orthorhombic SnS in Pnma by LDA => lattice parameter a 10.973 Å, cell parameter along the b axis 3.952 Å, c-axis length 4.188 Å; vs measured: a = 11.201, b = 3.988, c = 4.332 Å (powder XRD, on the paper's own axes)
cryolite (Na3AlF6) by PBE => cell volume per atom 12.3 Å³/atom; vs measured: volume = 11.74 Å³/atom (diffraction)
calcium iridium oxide CaIrO3 in Cmcm by r2SCAN+D4 => site-resolved spin magnetic moment of Ir 0.41 Bohr magnetons
cesium mercury chloride Cs2HgCl4 in Pnma by r2SCAN => enthalpy of formation -1.67 eV per atom
cesium mercury tin sulfide Cs2HgSn3S8 in P212121, on the r2SCAN+rVV10 structure by PBE0 => calculated direct band gap 3.29 eV; vs measured: band gap = 2.72 eV (orthorhombic)
rock salt KBr, on the r2SCAN+rVV10 structure by HSE06 => calculated direct band gap 5.68 eV; vs measured: band gap = 7.4 eV
demicheleite-(Cl) (BiSCl) by LAK => lattice parameter a 7.857 Å, cell parameter along the b axis 4.082 Å, c-axis length 10.468 Å; vs measured: a = 7.751, b = 3.995, c = 9.992 Å (diffraction, on the paper's own axes)
MnGeP2 chalcopyrite by revPBE+D3 (remark: D3 may have made this false) => cell volume per atom 19.0 Å³/atom
Tl2TeBr6 in P4/mnc by HSE06, corrected for spin-orbit coupling => calculated direct band gap 2.71 eV; vs measured: optical gap = 2.06 eV (optical)
antiferroelectric orthorhombic NaNbO3 in Pbcm by B3LYP => calculated direct band gap 4.23 eV; vs measured: smallest direct gap = 4.45 eV (295 K, spectroscopic ellipsometry)
NbN in Fm-3m by optB86b-vdW => lattice parameter a 4.405 Å; vs measured: a = 4.394 Å (NaCl type, 298 K)
MnP-type NiSi by r2SCAN+rVV10 => enthalpy of formation -0.49 eV per atom; vs measured: formation enthalpy = -86.1 kJ/mol (298 K)
B2 TiNi in Pm-3m by optB88-vdW => total magnetic moment per atom 0.00 μB/atom
Hg2SO4 in P2/c by rVV10 => cell volume per atom 17.3 Å³/atom; vs measured: volume = 16.59 Å³/atom (295 K, diffraction)
zinc sulfide ZnS2 in Pa-3 by HSE06 => lattice parameter a 5.962 Å; vs measured: a = 5.954 Å (pyrite, synthesized under high pressure)
aluminum hydride AlH3 in R-3c by PBEsol => lattice parameter a 4.342 Å, c-axis length 11.778 Å; vs measured: a = 4.449, c = 11.804 Å (powder)
monoclinic KLuW2O8 by vdW-DF2 => enthalpy of formation -2.89 eV per atom
tetragonal BiOBr in P4/nmm by r2SCAN (remark: the highest of several in any direction) => νLO(Γ) 522 1/cm
akimotoite (MgSiO3) in R-3 by revPBE+D3 => calculated electronic band gap 6.23 eV; vs measured: MgSiO3 (enstatite, Pbca): band gap = 8.8 eV (300 K, normal-incidence specular reflectance)
europium magnesium antimonide EuMg2Sb2 in P-3m1, on the r2SCAN+rVV10 structure by r2SCAN+U, with Eu²⁺ and U = 5 eV => calculated electronic band gap 0.73 eV
bixbyite In2O3 by r2SCANh => single-crystal elastic constant C33 264 GPa, single-crystal elastic constant C44 68.2 GPa, single-crystal elastic constant C66 68.2 GPa
TeCl4 in C2/c by LAK => cell volume per atom 30.0 Å³/atom; vs measured: volume = 30.23 Å³/atom (diffraction)
CdSiO3 in P21/c by PBEsol => lattice parameter a 6.977 Å, cell parameter along the b axis 7.284 Å, c-axis length 15.061 Å; vs measured: a = 6.946, b = 7.256, c = 15.07 Å (on the paper's own axes)
cuprostibite (Cu2Sb) by vdW-DF2 => enthalpy of formation 0.13 eV per atom; vs measured: formation enthalpy = -11.7 kJ/mol (298 K)
Bi2Ge3O9 in P63/m by LAK => lattice parameter a 7.066 Å, c-axis length 10.064 Å; vs measured: a = 7.006, c = 9.786 Å (diffraction)
GaNb4S8 in F-43m by MS2 => calculated electronic band gap 0.00 eV; vs measured: band gap = 0.13 eV (cubic lacunar spinel, single crystal, 300 K, infrared reflectivity)
Cu2MnIn in Fm-3m by vdW-DF3-opt2 => cell volume per atom 14.5 Å³/atom; vs measured: volume = 14.80 Å³/atom (diffraction)
FeB-type TiB by r2SCAN => cohesive energy (Ec) 6.33 eV per atom; vs measured: cohesive energy = 279 kcal/mol, or 6.05 eV per atom (298 K)
AlB2-type UB2 by SCAN => enthalpy of formation -0.51 eV per atom; vs measured: formation enthalpy = -164.43 kJ/mol, or -0.56807 eV/atom (298 K)
NaB3O5 in P21/c by r2SCAN+rVV10 => enthalpy of formation -2.58 eV per atom; vs measured: formation enthalpy = -2299.1 kJ/mol (monoclinic, 298 K)
CuAs2O4 in P42/mbc by r2SCAN+D4 (remark: the highest of several in any direction; with HSE06's ε∞) => νLO(Γ) 780 1/cm
α-KNO3 in Pnma by r2SCANh => ion-clamped dielectric constant 2.05